{"formula": "Y2O2S", "sg": "P-3m1, #164", "case": "in the unit cell of La2O2S", "xc": "r²SCAN+rVV10", "calculated Eg [eV]": 2.9, "measured": "unstrained Y2O2S (P-3m1): band gap = 4.8 eV"}
{"formula": "MoP", "sg": "P-6m2", "case": "at 8 GPa", "xc": "DFT (LDA)", "cell volume per atom [A^3/atom]": 14, "measured": "MoP (P-6m2) at ambient pressure: volume = 14.35 Å³/atom (diffraction)"}
{"formula": "CrB-type CaSi", "case": "+1.6% (001) biaxial strain, out-of-plane dimension fixed", "xc": "optB86b-vdW", "calculated Eg [eV]": 0.0}
{"formula": "CsCl-type RbBr", "sg": "Pm-3m, #221", "xc": "DFT (LDA)", "calculated Eg [eV]": 4.3, "measured": "RbBr (Fm-3m): band gap = 7.7 eV (single crystal)"}
{"formula": "InB3N4", "sg": "P-43m, #215", "case": "(001) biaxial strain, ε = -0.75%", "xc": "DFT (PBE)", "strain energy [meV per atom]": 1.464, "average in-plane normal stress (+ tensile, − compressive) [GPa]": -3.652}
{"formula": "SnCs2Br5Cl", "sg": "I4mm, #107", "xc": "DFT (r2SCAN)", "CBM effective mass [m_e]": 0.44}
{"formula": "ordered Cs0.25K0.75H", "sg": "Pm-3m, #221", "xc": "GW (G0W0@PBE)", "calculated Eg [eV]": 4.7}
{"formula": "2H-SiC", "sg": "P63mc", "case": "at 1.5 GPa", "xc": "GFN1-xTB (tight binding)", "remark": "without LO-TO splitting", "highest optical phonon frequency at Γ [1/cm]": 720, "measured": "SiC (3-layer polytype, F-43m) at ambient pressure: highest zone-centre phonon = 795 cm⁻¹ (Raman)"}